Simulation summary

monazite-(Nd) (neodymium phosphate)
functional: r2SCANh
ε_inf: 3.19

YbCl2 (Pbca)
functional: HSE06
theoretical band gap: 3.40 eV

Sr2SnSe5 (P21212)
functional: PBE+D3
theoretical band gap: 0.86 eV

olivine-type Mg₂GeSe₄
functional: LDA
heat of formation: -0.84 eV/atom

rock-salt LaS (Fm-3m)
functional: HSE06+D3
remark: without LO-TO splitting
ω_max(Γ): 286 cm^-1

zinc-blende beryllium telluride
functional: optB88-vdW
bulk modulus B: 57 GPa
measured: bulk modulus = 66.8 GPa (zinc blende (B3), powder, 300 K)

orthorhombic ZnHo₂BaO₅ (Pnma, orthorhombic)
functional: LDA
heat of formation: -3.27 eV/atom

omeiite (OsAs2) (Pnnm)
functional: r2SCAN-L
theoretical band gap: 0.64 eV
measured: optical gap = 0.9 eV (298 K, approximate, diffuse reflectance)